{"formula": "tetragonal TiNb4Mo5", "sg": "P4/mmm, tetragonal", "xc": "PET-OMat-S (machine-learned potential)", "remark": "without LO-TO splitting", "highest-frequency Γ mode without LO–TO splitting [cm-1]": 261}
{"formula": "monoclinic Pd3Pt3Al8", "sg": "P2/m, monoclinic", "xc": "PET-OMat-S (machine-learned potential)", "remark": "without LO-TO splitting", "highest-frequency Γ mode without LO–TO splitting [cm-1]": 351}
{"formula": "tetragonal Nb2Mn4GeSi", "sg": "P4/mmm, tetragonal", "xc": "r²SCAN", "remark": "doubtful: it relaxed to a cell whose proportions differ from the given one's by over 8%; without LO-TO splitting", "highest-frequency Γ mode without LO–TO splitting [cm-1]": 295}
{"formula": "tetragonal Sr2CdH6", "sg": "I4/mmm, tetragonal", "xc": "WC", "remark": "without LO-TO splitting", "highest-frequency Γ mode without LO–TO splitting [cm-1]": 1291}
{"formula": "orthorhombic Ba2CdSb2", "sg": "Cmc2_1, orthorhombic", "xc": "SevenNet-l3i5 (machine-learned potential)", "remark": "without LO-TO splitting", "highest-frequency Γ mode without LO–TO splitting [cm-1]": 114}
{"formula": "CdCr2SnO6", "sg": "R3", "xc": "SevenNet-0 (machine-learned potential)", "remark": "without LO-TO splitting", "highest-frequency Γ mode without LO–TO splitting [cm-1]": 604}
{"formula": "VB4", "sg": "Immm", "xc": "HISS", "remark": "without LO-TO splitting", "highest-frequency Γ mode without LO–TO splitting [cm-1]": 908}
{"formula": "rutile magnesium fluoride", "measured": "highest zone-centre phonon = 515 cm⁻¹ (polarized Raman scattering at room temperature)", "xc": "GGA-PBEsol", "remark": "without LO-TO splitting", "highest-frequency Γ mode without LO–TO splitting [cm-1]": 507}
{"formula": "orthorhombic Co2Ni12CuAg", "sg": "Cmmm, orthorhombic", "xc": "SevenNet-0 (machine-learned potential)", "remark": "without LO-TO splitting", "highest-frequency Γ mode without LO–TO splitting [cm-1]": 275}
{"formula": "BaTi2TlO6", "sg": "Cm", "xc": "SevenNet-l3i5 (machine-learned potential)", "remark": "without LO-TO splitting", "highest-frequency Γ mode without LO–TO splitting [cm-1]": 755}
{"formula": "Cd3ZnS2Te2", "sg": "R3m", "xc": "Stillinger-Weber (force field)", "remark": "without LO-TO splitting", "highest-frequency Γ mode without LO–TO splitting [cm-1]": 409}
{"formula": "hexagonal PuIr3B2", "sg": "P6/mmm, hexagonal", "case": "+2.4% biaxial strain in (0001), no Poisson relaxation", "xc": "GGA-PBEsol", "remark": "without LO-TO splitting", "highest-frequency Γ mode without LO–TO splitting [cm-1]": 624}
{"formula": "tetragonal CSe2 (carbon diselenide)", "sg": "P4_2/mnm, tetragonal", "case": "under an applied pressure of 6 GPa", "xc": "optB88-vdW", "remark": "without LO-TO splitting", "highest-frequency Γ mode without LO–TO splitting [cm-1]": 1245}
{"formula": "PbSb2O6", "sg": "P-31m", "case": "+1.5% uniaxial strain along [1-100]", "xc": "GGA-PBEsol", "remark": "without LO-TO splitting", "highest-frequency Γ mode without LO–TO splitting [cm-1]": 635}
{"formula": "MgZnSe2", "sg": "R3m", "xc": "r²SCAN", "remark": "without LO-TO splitting", "highest-frequency Γ mode without LO–TO splitting [cm-1]": 329}
{"formula": "CuScTe2", "sg": "P-4m2", "xc": "r²SCAN+D3(BJ)", "remark": "without LO-TO splitting", "highest-frequency Γ mode without LO–TO splitting [cm-1]": 274}
{"formula": "CO2", "sg": "Cmce", "case": "at 2 GPa", "measured": "CO2 (alpha-CO2 (cubic), Pa-3): highest zone-centre phonon = 2344 cm⁻¹ (film, 65 K, infrared transmission spectroscopy)", "xc": "optB86b-vdW", "remark": "without LO-TO splitting", "highest-frequency Γ mode without LO–TO splitting [cm-1]": 2358}
{"formula": "V2NbGe2", "sg": "P4/mbm", "xc": "MACE-MPA-0 (machine-learned potential)", "remark": "without LO-TO splitting", "highest-frequency Γ mode without LO–TO splitting [cm-1]": 293}
{"formula": "rhombohedral Hf3PtS4Te4", "sg": "R3m, rhombohedral", "xc": "MACE-MPA-0 (machine-learned potential)", "remark": "without LO-TO splitting", "highest-frequency Γ mode without LO–TO splitting [cm-1]": 323}
{"formula": "BaMn4InO7", "sg": "F-43m", "xc": "MACE-MPA-0 (machine-learned potential)", "remark": "without LO-TO splitting", "highest-frequency Γ mode without LO–TO splitting [cm-1]": 523}
{"formula": "orthorhombic Mo3Co3Pt2", "sg": "Pmm2, orthorhombic", "xc": "GGA-PBEsol", "remark": "without LO-TO splitting", "highest-frequency Γ mode without LO–TO splitting [cm-1]": 277}
{"formula": "cubic ZrFe2Ge", "sg": "Fm-3m, cubic", "xc": "GGA-PBEsol", "remark": "without LO-TO splitting", "highest-frequency Γ mode without LO–TO splitting [cm-1]": 261}
{"formula": "triclinic C14H16Cu2N8S4", "sg": "P-1, triclinic", "xc": "rVV10", "remark": "without LO-TO splitting", "highest-frequency Γ mode without LO–TO splitting [cm-1]": 3481}
{"formula": "monoclinic SnSO3", "sg": "P2_1/m, monoclinic", "xc": "SevenNet-0 (machine-learned potential)", "remark": "without LO-TO splitting", "highest-frequency Γ mode without LO–TO splitting [cm-1]": 829}
{"formula": "cubic RuPtNiAl", "sg": "F-43m, cubic", "xc": "rVV10", "remark": "without LO-TO splitting", "highest-frequency Γ mode without LO–TO splitting [cm-1]": 250}
{"formula": "orthorhombic PtSiCSn", "sg": "Pmm2, orthorhombic", "xc": "MACE-MPA-0 (machine-learned potential)", "remark": "without LO-TO splitting", "highest-frequency Γ mode without LO–TO splitting [cm-1]": 605}
{"formula": "tetragonal BaScGeF", "sg": "P4/nmm, tetragonal", "xc": "GGA-PBEsol", "remark": "without LO-TO splitting", "highest-frequency Γ mode without LO–TO splitting [cm-1]": 250}
{"formula": "MnCo2Pd4Pt", "sg": "Fmm2", "xc": "MACE-MPA-0 (machine-learned potential)", "remark": "without LO-TO splitting", "highest-frequency Γ mode without LO–TO splitting [cm-1]": 212}
{"formula": "orthorhombic Hg2AgSb", "sg": "Amm2, orthorhombic", "xc": "PET-MAD-S 1.6 (machine-learned potential)", "remark": "doubtful; without LO-TO splitting", "highest-frequency Γ mode without LO–TO splitting [cm-1]": 170}
{"formula": "triclinic C6H4ClNO2", "sg": "P1, triclinic", "case": "under an applied pressure of 2 GPa", "xc": "PET-OMat-S+D3(BJ) (machine-learned potential)", "remark": "without LO-TO splitting", "highest-frequency Γ mode without LO–TO splitting [cm-1]": 3180}
{"formula": "monoclinic InB5P3As3", "sg": "Cm, monoclinic", "xc": "SevenNet-0 (machine-learned potential)", "remark": "without LO-TO splitting", "highest-frequency Γ mode without LO–TO splitting [cm-1]": 655}
{"formula": "trigonal AsInPbCl6", "sg": "P312, trigonal", "xc": "SevenNet-0 (machine-learned potential)", "remark": "without LO-TO splitting", "highest-frequency Γ mode without LO–TO splitting [cm-1]": 230}